Task: estimate the r²SCAN result for triclinic Ba2As2TeO9 (space group No. 2) (remark: without LO-TO splitting).
Answer: highest optical phonon frequency at Γ 915 1/cm

Task: estimate the r²SCAN result for cubic AgPF6 (space group No. 225) (remark: has imaginary modes; without LO-TO splitting).
Answer: highest optical phonon frequency at Γ 795 1/cm

Q: What does r²SCAN give for BiNb3(PO4)6 (space group R3) (remark: without LO-TO splitting)?
A: The highest optical phonon frequency at Γ is 1249 1/cm.

Task: estimate the r2SCAN+rVV10 result for triclinic InSe3 (indium selenide) (space group No. 1) (remark: without LO-TO splitting).
Answer: highest optical phonon frequency at Γ 237 1/cm

Task: estimate the r²SCAN result for rhombohedral TiRb2TeO6 (space group No. 146) (remark: without LO-TO splitting).
Answer: highest optical phonon frequency at Γ 681 1/cm

Q: What does r2SCAN+U give for monoclinic CaV2P3O12 (space group No. 5) (remark: without LO-TO splitting)?
A: The highest optical phonon frequency at Γ is 1181 1/cm.

Task: estimate the r²SCAN result for tetragonal Fe3Co4Al intermetallic (space group No. 123) (remark: without LO-TO splitting).
Answer: highest optical phonon frequency at Γ 361 1/cm

Q: What does r²SCAN give for monoclinic Ca5MgS6 (calcium magnesium sulfide) (space group No. 12) (remark: without LO-TO splitting)?
A: The highest optical phonon frequency at Γ is 290 1/cm.

Task: estimate the r2SCAN+rVV10 result for monoclinic K3Y2ScS6 (potassium yttrium scandium sulfide) (space group No. 12) (remark: without LO-TO splitting).
Answer: highest optical phonon frequency at Γ 295 1/cm

Task: estimate the r²SCAN result for TaPt2 (space group Cmcm) (remark: without LO-TO splitting).
Answer: highest optical phonon frequency at Γ 181 1/cm

Task: estimate the r²SCAN result for monoclinic BaTiV2O8 (barium titanium vanadium oxide) (space group No. 12) (remark: without LO-TO splitting).
Answer: highest optical phonon frequency at Γ 964 1/cm

Q: What does r²SCAN give for Ruddlesden–Popper Sr3Ti2O7 (space group I4/mmm) (remark: without LO-TO splitting)?
A: The highest optical phonon frequency at Γ is 689 1/cm.

Q: What does r²SCAN give for tetragonal SiO2 (space group No. 122) (remark: without LO-TO splitting)?
A: The highest optical phonon frequency at Γ is 1131 1/cm.
Experiment gives SiO2 (P42/mnm) a highest zone-centre phonon of 966.2 cm⁻¹ (Raman).

Task: estimate the PBEsol+U result for Yb2O2S (space group P-3m1) (remark: without LO-TO splitting).
Answer: highest optical phonon frequency at Γ 473 1/cm

Task: estimate the r²SCAN result for tetragonal BaCaSi (barium calcium silicide) (space group No. 129) (remark: without LO-TO splitting).
Answer: highest optical phonon frequency at Γ 231 1/cm

Q: What does r2SCAN+U give for monoclinic BiNiF5 (bismuth nickel fluoride) (space group No. 15) (remark: without LO-TO splitting)?
A: The highest optical phonon frequency at Γ is 530 1/cm.

Task: estimate the r2SCAN+U result for monoclinic V2OF4 (space group No. 15) (remark: without LO-TO splitting).
Answer: highest optical phonon frequency at Γ 612 1/cm

Q: What does r²SCAN give for TlP5 (space group Pmc21) (remark: without LO-TO splitting)?
A: The highest optical phonon frequency at Γ is 488 1/cm.

Q: What does r²SCAN give for hexagonal LaGa2 intermetallic (space group No. 191) (remark: without LO-TO splitting)?
A: The highest optical phonon frequency at Γ is 246 1/cm.

Q: What does r2SCAN+rVV10 give for Rb3Nb2Br9 (space group P63/mmc) (remark: has imaginary modes; without LO-TO splitting)?
A: The highest optical phonon frequency at Γ is 290 1/cm.

Task: estimate the r2SCAN+rVV10 result for orthorhombic TlF (thallium fluoride) (space group No. 57) (remark: without LO-TO splitting).
Answer: highest optical phonon frequency at Γ 222 1/cm

Q: What does r2SCAN+U give for rhombohedral BaNiCr2O8 (barium nickel chromium oxide) (space group No. 148) (remark: without LO-TO splitting)?
A: The highest optical phonon frequency at Γ is 951 1/cm.

Task: estimate the r²SCAN result for rhombohedral ZnGdPO (space group No. 166) (remark: without LO-TO splitting).
Answer: highest optical phonon frequency at Γ 450 1/cm

Q: What does r2SCAN+rVV10 give for tetragonal SmOBr (space group No. 129) (remark: without LO-TO splitting)?
A: The highest optical phonon frequency at Γ is 515 1/cm.